First-principles data

Task: estimate the DFT-r2SCAN result for Ge2NiZr in P4/nmm.
Answer: shear modulus 81 GPa and Young's modulus 202 GPa

Q: What does DFT-r2SCAN give for TaAl in Cmmm?
A: The shear modulus is 71 GPa and the Young's modulus is 186 GPa.

Task: estimate the DFT-r2SCAN result for S8ScZr4 in R-3m.
Answer: shear modulus 45 GPa and Young's modulus 110 GPa

Task: estimate the DFT-r2SCAN result for Ag2LiMg2 in I4/mmm.
Answer: shear modulus 22 GPa and Young's modulus 58 GPa

Experiment gives Ni4W (alloy, Fm-3m) a Young's modulus of 253 GPa (film, nanoindentation).
Task: estimate the DFT-r2SCAN result for D1a Ni4W.
Answer: shear modulus 105 GPa and Young's modulus 279 GPa

Task: estimate the r2SCAN+rVV10 result for Al3HNa4O13Si3 in R3c.
Answer: shear modulus 28 GPa and Young's modulus 73 GPa

Q: What does r2SCAN+rVV10 give for Sr3Ag3In8 in Immm?
A: The shear modulus is 32 GPa and the Young's modulus is 81 GPa.

Task: estimate the r2SCAN+rVV10 result for BaCd3Ga in I4mm.
Answer: shear modulus 23 GPa and Young's modulus 59 GPa